Simulation summary

HISS gives MoYGe [P4/nmm, no. 129] (same cell size and shape as YTaGe) a calculated energy band gap of 0.0 eV.
As measured, Al2GaN3 (alloy, P63mc) has a band gap of 4.87 eV (film, optical transmittance and reflectance). revM06 gives Al$_{2}$GaN$_{3}$ [Imm2, no. 44] (at 9 GPa) a calculated E$_{g}$^dir of 6.487 eV.
SevenNet-0 (machine-learned potential) predicts that ZnPtRhY [F$\bar{4}$3m, no. 216] (remark: without LO-TO splitting) has a highest-frequency Γ mode without LO–TO splitting of 152 cm⁻¹.
DFT-PBEsol gives Mo$_{2}$HfSi$_{2}$C$_{5}$ [P3m1, no. 156] (same cell size and shape as TiMo$_{2}$Si$_{2}$C$_{5}$) (remark: without LO-TO splitting) a highest-frequency Γ mode without LO–TO splitting of 828 cm⁻¹.
DFT-HSE06 gives NbPt [Pmma] (+0.8% uniaxial strain along [001]) a near-Fermi-level density of states (DOS, window half-width ≈ 0.2 eV) of 0.622 states/eV per atom, an avg. Fermi velocity v$_{F}$ of 4.970 10⁵ m/s, a strain energy per atom of 1.130 meV per atom and a σ$_{uniaxial}$ (tensile > 0) of 2.564 GPa.
LDA+U gives CoKO$_{2}$ [P4/nmm, no. 129] (ε$_{biax}$ = +2% in the (001) plane, all other strains zero) (remark: not the ground state) a magnetic moment of 1.0 μB per atom.
GW (G0W0 from r2SCAN) gives Sc2InGaN4 [P3m1] (+1.6% uniaxial strain along [0001], other dimensions held) a calculated E$_{g}$^dir of 2.381 eV.
DFT-r2SCAN predicts that Ag2ZnSnTe4 [I-4] has a length of lattice vector a of 6.429 Å, a cell parameter along the c axis of 12.46 Å, a ρ of 5.869 g/cm^3 and an average distance from each atom to its closest neighbor of 2.704 Å.
DFT-r2SCAN predicts that Al$_{5}$NbTi$_{2}$ [Pmmm, no. 47] has an electron-phonon coupling constant λ of 0.229 and an electron mean free path at 300 K of 11.87 nm.
In the lab, NbLaO4 (C2/c) shows a volume of 13.85 Å³/atom (diffraction). WC predicts that scheelite NbLaO$_{4}$ has a volume of 14 Å³ per atom.
OFR2 gives CuRbSe [P6$_{3}$/mmc, no. 194] an electron effective mass of 0.09 m0.
optB88-vdW gives Co$_{2}$YMg$_{2}$ [I4/mmm, no. 139] a magnetic moment of 0.0 μB per atom.
GW (G0W0 from HSE06) predicts that CrW$_{2}$Se$_{4}$Te$_{2}$ [P3m1, no. 156] (-3.6% uniaxial deformation along [0001]) (remark: not the ground state; doubtful: the differences between the cells may be largely numerical noise or rounding) has a calculated E$_{g}$^dir of 1.036 eV.
DFT-HSE06 predicts that V2MoCr [Fm-3m] has a near-Fermi-level density of states (DOS, window half-width ≈ 0.2 eV) of 0.623 states/eV per atom and an avg. Fermi velocity v$_{F}$ of 6.804 10⁵ m/s.
CHGNet 0.3.0 (machine-learned potential) gives B20 RuSi (-3% uniaxial deformation along [001]) (remark: without LO-TO splitting) a highest-frequency Γ mode without LO–TO splitting of 187 cm⁻¹.
r2SCAN+SOC predicts that VTa$_{2}$HfC$_{2}$ [Pm, no. 6] has a volume of 14 Å³ per atom.
As measured, Sr3As2 (phase not stated) has a formation enthalpy of -147.3 kcal/mol (298 K). DFT-HSE06 predicts that Sr$_{3}$As$_{2}$ [P$\bar{3}$m1, no. 164] (remark: doubtful: it relaxed to a cell whose proportions differ from the given one's by over 8%) has a ΔH$_{f}$ of -1.2 eV per atom.
r2SCAN+SOC gives Ga$_{3}$Cu$_{6}$SrBa$_{2}$ [C2/m, no. 12] a mixing enthalpy with respect to R$\bar{3}$m BaCu$_{2}$Ga and R$\bar{3}$m SrCu$_{2}$Ga of 3.325 meV per atom.
DFT-HSE06 gives ZnPtRhSc [F$\bar{4}$3m, no. 216] a ΔH$_{f}$ of -1.1 eV per atom.
DFT-PBEsol gives C15 LaCo2 [Fd-3m] a magnetic moment of 0.1 μB per atom.
optB88-vdW predicts that Zr$_{2}$WTaC$_{4}$ [P2/m, no. 10] has a ΔH$_{f}$ of -0.7 eV per atom.
rev-vdW-DF2 predicts that 2H-BaNiO3 [P63/mmc] (+2% biaxial strain in the (0001) plane) has a strain energy per atom of 6.365 meV per atom and an average in-plane stress (σ$_{xx}$ + σ$_{yy}$)/2 (tensile > 0) of 3.898 GPa.
DFT-r2SCAN gives MoW2RuCN [Imm2] a ρ of 13.62 g/cm^3, an average distance from each atom to its closest neighbor of 2.086 Å, a mean separation ⟨d⟩ between molybdenum and its 3 closest neighbors of 2.122 Å and a mean separation ⟨d⟩ between tungsten and its 3 closest neighbors of 2.090 Å.
HSE12 predicts that SnGe$_{3}$ [R$\bar{3}$m, no. 166] (+2% uniaxial deformation along [11$\bar{2}$0]) has a near-Fermi-level density of states (DOS, window half-width ≈ 0.2 eV) of 0.020 states/eV per atom, a strain energy per atom of 3.439 meV per atom and a σ$_{uniaxial}$ (tensile > 0) of 2.119 GPa.
DFT-HSE06 predicts that Ca4Bi6O13 [Amm2] (at 20 GPa) has a first-shell O bond distance (max.) of 2.397 Å and a relative volume change of -17.26 %.
HSE06+D3(BJ) gives NdHI$_{2}$ [P6$_{3}$/mmc, no. 194] a magnetic moment of 0.8 μB per atom.
HSEsol predicts that PbSb$_{2}$O$_{6}$ [C2/m, no. 12] has a transverse elastic wave velocity in the polycrystal of 2.647 km s⁻¹ and a Debye characteristic temperature from elastic data of 357.6 K.
PET-MAD-S 1.6 (machine-learned potential) predicts that HfNa$_{2}$F$_{6}$ [P$\bar{6}$2m, no. 189] (remark: without LO-TO splitting) has a highest-frequency Γ mode without LO–TO splitting of 522 cm⁻¹.
B3PW91 gives SnBePAs [Cc, no. 9] a volume of 21 Å³ per atom.
PET-OMat-S (machine-learned potential) gives TaW$_{3}$ [R$\bar{3}$m, no. 166] a highest zone-center phonon frequency of the computed cell of 194.6 cm⁻¹.
DFT-PBEsol gives RhScS [F$\bar{4}$3m, no. 216] a volume of 17 Å³ per atom.
rev-vdW-DF2 gives Rh3Al [I4/mmm] a near-Fermi-level density of states (DOS, window half-width ≈ 0.2 eV) of 0.832 states/eV per atom and an avg. Fermi velocity v$_{F}$ of 2.264 10⁵ m/s.